First-principles data

SrHOI [No. 186] (at 1.5 GPa) was studied in GW (G₀W₀@r²SCAN), where its theoretical energy band gap equals 5.98 eV. Within DFT (LDA), TaWPd<sub>2</sub> [No. 99] is found to have a theoretical energy band gap of 0.00 eV. Within DFT (LDA), KBrCl<sub>2</sub> [No. 166] is found to have a theoretical energy band gap of 2.07 eV. Within DFT-HSE06, YScCu<sub>2</sub>Ga<sub>2</sub> [No. 164] (at 9 GPa) is found to have a theoretical energy band gap of 0.00 eV. Within DFT-HSE06, Ag<sub>5</sub>Cu<sub>3</sub> [No. 123] (ε_[110] = +1.5%, uniaxial) is found to have a theoretical energy band gap of 0.00 eV. Within DFT (LDA), Y<sub>2</sub>O<sub>2</sub>Se (yttrium oxyselenide) [No. 164] ((0001) in-plane biaxial strain of +3.6%, no out-of-plane cell relaxation) is found to have a theoretical energy band gap of 2.02 eV. MgGeTeO<sub>6</sub> [No. 149] was studied in DD-RSH-CAM, where its theoretical energy band gap equals 6.73 eV. TiC (titanium(IV) carbide) [No. 187] was studied in GW (G₀W₀@PBEsol), where its theoretical energy band gap equals 0.00 eV. Within DFT-HSE06, K<sub>2</sub>Sr<sub>2</sub>AsP [No. 115] (with the lattice vectors of K<sub>2</sub>Ba<sub>2</sub>AsP) is found to have a theoretical energy band gap of 1.54 eV. In the lab, unstrained AlN (2H, P63mc) shows a band gap of 6.2 eV (direct). Within DFT-HSE06, AlN (aluminium nitride) (ε_[0001] = -0.5%, uniaxial) is found to have a theoretical energy band gap of 5.63 eV. WNi3 [P63/mmc] was studied in DFT-HSE06, where its theoretical energy band gap equals 0.00 eV. Within HISS, Hf<sub>3</sub>S<sub>4</sub>Te<sub>2</sub> [No. 12] ((100) biaxial strain, ε = -1%) is found to have a theoretical energy band gap of 0.00 eV. LaYGaZn [No. 216] was studied in DFT-HSE06, where its theoretical energy band gap equals 0.00 eV. Within DFT-HSE06, ZrCuAl [No. 187] is found to have a theoretical energy band gap of 0.00 eV. CsNaMoCl6 [P312] (+2.4% biaxial strain in the (0001) plane, other dimensions held) was studied in DFT-PBEsol, where its theoretical energy band gap equals 0.00 eV. Measurements on unstrained CdS (wurtzite, P63mc) find a band gap of 2.45 eV (direct). greenockite (cadmium(II) sulfide) (ε_[0001] = +2%, uniaxial) was studied in DD-r²SCANH, where its theoretical energy band gap equals 2.48 eV. Within rVV10, In<sub>2</sub>GaF<sub>5</sub> [No. 107] (ε_[110] = +1%, uniaxial) is found to have a theoretical energy band gap of 2.63 eV. Experimentally, unstrained WSe2 (layer-type, P63/mmc) has a band gap of 1.2 eV. 2H-tungsten(IV) selenide ([11-20]–[0001] shear strain: +3.6%) was studied in HSE12, where its theoretical energy band gap equals 1.66 eV. As measured, NbS2 (P63/mmc) has a band gap of 0 eV (a metal, no gap). Within HSE06+D3(BJ), NbS<sub>2</sub> (niobium(IV) sulfide) [No. 166] is found to have a theoretical energy band gap of 0.00 eV. Within DFT-PBEsol, Cs<sub>2</sub>Na<sub>2</sub>TiTe<sub>4</sub> [No. 21] is found to have a theoretical energy band gap of 1.23 eV. CaPb<sub>2</sub>Br<sub>5</sub>Cl [No. 8] was studied in DFT-HSE06, where its theoretical energy band gap equals 4.20 eV. BeCdSi<sub>2</sub>As<sub>4</sub> [No. 82] was studied in DFT-HSE06, where its theoretical energy band gap equals 1.83 eV. Experiment gives GaN (zincblende, F-43m) at ambient pressure a band gap of 3.3 eV (0 K). zinc-blende gallium mononitride (at 12 GPa) was studied in HSEsol, where its theoretical energy band gap equals 3.54 eV. YPt<sub>2</sub>Al [No. 166] was studied in MS-B86bl, where its theoretical energy band gap equals 0.00 eV. DyYV2O8 [I-4m2] was studied in HISS, where its theoretical energy band gap equals 4.92 eV. Within HSE06+D3(BJ), HfTeSe [No. 12] (remark: doubtful: the gap is so narrow that the bands may be crossed or inverted) is found to have a theoretical energy band gap of 0.06 eV. Within GFN1-xTB (tight binding), B2NP [P3m1] (+1.5% biaxial strain in the (11-20) plane) is found to have a theoretical energy band gap of 0.84 eV. Within HSEsol+SOC, PtV2Si2 [P4/mbm] (on the lattice of PtNi2Si2) is found to have a theoretical energy band gap of 0.00 eV. BaSr4N2Te2 [C2/m] was studied in AM05, where its theoretical energy band gap equals 0.74 eV. Experimentally, unstrained HgS (cinnabar (alpha), P3121) has a band gap of 2.1 eV (direct). Within rev-vdW-DF2, cinnabar (mercury(II) sulfide) [No. 154] ((0001) biaxial strain, ε = +3%) (remark: doubtful: two programs disagree under rev-vdW-DF2) is found to have a theoretical energy band gap of 1.49 eV. Within DFT-HSE06, SrV<sub>2</sub>O<sub>6</sub> (strontium metavanadate) [No. 12] is found to have a theoretical energy band gap of 4.63 eV. ZrTiSe<sub>3</sub>Te [No. 156] was studied in DFT-HSE06, where its theoretical energy band gap equals 0.00 eV.